Ta3Al2 [Cmmm] by r2SCAN => modulus of elasticity in shear 95 GPa, Young's modulus of elasticity 241 GPa
TaC [P63/mmc] by PBEsol => volume 10.9 Å³ per atom [experiment: TaC (Fm-3m): volume 11.04 Å³/atom (diffraction)]
Tl2MoS4 [Pnma] by r2SCAN+rVV10 => bulk modulus B 22 GPa
Al2PON3 [P21/m] by r2SCAN => volume 10.9 Å³ per atom
MgCoIrS4 [Imma] by HSE06 => theoretical bandgap energy 1.57 eV
NaMn2Ge2 [I4/mmm] by PBEsol => smallest principal value of the phonon-limited resistivity tensor at 300 K 32.88 μΩ-cm, magnitude of the mean phonon-limited current spin polarization 0.00 %, phonon-limited current spin polarization P, maximized over direction 0.00 %
CaGa2N2 [R-3m] by r2SCAN => modulus of elasticity in shear 100 GPa, Young's modulus of elasticity 240 GPa
RbLuF4 [P21/c] by r2SCAN => volume 16.7 Å³ per atom
K3GeBS5 [P-1] by r2SCAN => formation energy -1.03 eV per atom
Mg2Si5O12 [C222] by r2SCAN, of the electrons alone, at long wavelengths => double refraction 0.018, refractive index n 1.511
Cs4AgCl3 [Pm-3m], temperature: 600, bands: hse06, doping: 21 by r2SCAN's bands fitted to HSE06's (with spin-orbit coupling) => band gap Eg used in the calculation (HSE06 including spin–orbit interaction, overlap counted as negative) 2.17 eV
BaN4 [Pnma] by r2SCAN => net magnetization 0.00 μB/atom
Li2Cd5SiTe8 [I-4m2] by r2SCAN+rVV10 => bulk modulus B 32 GPa
TaB2 [R-3m] by PBEsol => theoretical bandgap energy 0.00 eV [experiment: TaB2 (phase not stated): band gap 0 eV (metallic, no gap)]
Ac2SnO [P4/nmm] by r2SCAN+rVV10 => volume 29.4 Å³ per atom
spinel CoRh2O4 by r2SCAN => ρ_calc 7.11 g/cm3, E_hull (compound itself excluded from the hull) 14 meV per atom, cohesive energy Ec 4.86 eV per atom